* tetragonal CdSn4Se5 in No. 87, ε_biax = -1.5% in the (001) plane: r2SCAN (remark: doubtful: the cells may differ in a second way, such as a distortion that only some of them made, so their differences needn't come from the stated change) theoretical lowest direct band-gap energy E_dir 0.499 eV
* orthorhombic Ba2CdS3 in No. 62: GW (G0W0 from r2SCAN) theoretical lowest direct band-gap energy E_dir 3.266 eV
* Ga4Al3P2As5 in Imm2: HSE06 theoretical lowest direct band-gap energy E_dir 2.082 eV
* hexagonal Ba3As2Sb in No. 189: B3PW91 theoretical lowest direct band-gap energy E_dir 1.489 eV
* rhombohedral In3Ga4P4As3 in No. 160: r2SCAN theoretical lowest direct band-gap energy E_dir 0.509 eV
* orthorhombic C4H6N2S2Sn in No. 59: HSE06+D3 theoretical lowest direct band-gap energy E_dir 5.071 eV
* rhombohedral Cs3K2AuBi2 in No. 166: mTASK theoretical lowest direct band-gap energy E_dir 2.744 eV
* orthorhombic BiNS2F6 in No. 65, shear strain of +2.25% between the [100] and [010] directions: evGW0@r2SCAN theoretical lowest direct band-gap energy E_dir 5.604 eV
* C8H2I4O4 in C2/m: vdW-DF2 theoretical lowest direct band-gap energy E_dir 2.293 eV
* orthorhombic LiCuZnHfS4 in No. 16, -1% [010] uniaxial strain: TPSS theoretical lowest direct band-gap energy E_dir 1.474 eV
* cubic Sc2Ti2O7 in No. 227: LDA theoretical lowest direct band-gap energy E_dir 2.305 eV
* orthorhombic C6H2Br2N2O in No. 19, at p = 1 GPa: rev-vdW-DF2 theoretical lowest direct band-gap energy E_dir 1.992 eV
* hexagonal stannous telluride in No. 194, starting prototype: wurtzite: HSE06 theoretical lowest direct band-gap energy E_dir 0.733 eV, median photon energy hν for optical transitions 1.930 eV; vs observed: SnTe (Fm-3m): band gap = 0.2 eV
* cubic NaBaHgBi in No. 216, ε_biax = +0.5% in the (111) plane: QSGW theoretical lowest direct band-gap energy E_dir 1.302 eV
* cubic potassium orthomolybdate in No. 227: HSE06 theoretical lowest direct band-gap energy E_dir 6.318 eV
* tetragonal NaMgAsO4 in No. 82: HSEsol theoretical lowest direct band-gap energy E_dir 5.993 eV
* triclinic C10H6F6N2O2 in No. 2: HSE06+D3(BJ) theoretical lowest direct band-gap energy E_dir 4.330 eV
* orthorhombic Ba3Sn2O7 in No. 65, ε_biax = -1.6% in the (100) plane: HSE06 theoretical lowest direct band-gap energy E_dir 3.717 eV
* Ba3PbO5 in P-43m: PBEsol theoretical lowest direct band-gap energy E_dir 0.644 eV
* β-iron disilicide, ε_biax = -1.5% in the (100) plane: PBEsol0 theoretical lowest direct band-gap energy E_dir 2.430 eV, E_strain 9.363 meV atom⁻¹, average in-plane normal stress (+ tensile, − compressive) -8.663 GPa; vs observed: unstrained FeSi2 (β, Cmce): smallest direct gap = 0.85 eV
* hexagonal CsBrF2 in No. 194: PBEsol theoretical lowest direct band-gap energy E_dir 3.088 eV
* post-perovskite MgGeO3 in Cmcm: TM theoretical lowest direct band-gap energy E_dir 2.961 eV; vs observed: MgGeO3 (Pbca): optical gap = 5.68 eV (polycrystal, 295 K, diffuse reflectance)
* monoclinic Sr2Ca2MgCdP4 in No. 8, +2% strain along [100], no Poisson relaxation: evGW0@PBEsol theoretical lowest direct band-gap energy E_dir 2.004 eV
* hexagonal zinc monosulfide in No. 186, +2.25% [1-100] uniaxial strain: HSE06 theoretical lowest direct band-gap energy E_dir 3.309 eV; vs observed: unstrained ZnS (zinc blende, F-43m): band gap = 3.7 eV
* monoclinic K3Ag2AuAs2 in No. 12, +2.4% biaxial strain in (001), no Poisson relaxation: HSEsol theoretical lowest direct band-gap energy E_dir 1.641 eV
* trigonal LiIrS2 in No. 164: GW (G0W0 from HSE06) theoretical lowest direct band-gap energy E_dir 2.506 eV
* LiCN in Pmmn: HSE06 theoretical lowest direct band-gap energy E_dir 6.561 eV
* TiBr2I2 in Cmmm: HSE06+D3 theoretical lowest direct band-gap energy E_dir 1.284 eV, m_h* (harmonic average over directions) 1.505 m_0
* KRb3Li4Te4 in I4mm, -1% biaxial strain in the (001) plane: r2SCAN theoretical lowest direct band-gap energy E_dir 2.927 eV
* monoclinic AgInS2O8 in No. 12: r2SCAN0 theoretical lowest direct band-gap energy E_dir 5.604 eV, median photon energy hν for optical transitions 14.71 eV
* orthorhombic FeAl2 in No. 70: PBE0 theoretical lowest direct band-gap energy E_dir 1.946 eV
* tetragonal Sr4Zr3O10 in No. 139, +1% [100] uniaxial strain: LDA theoretical lowest direct band-gap energy E_dir 3.318 eV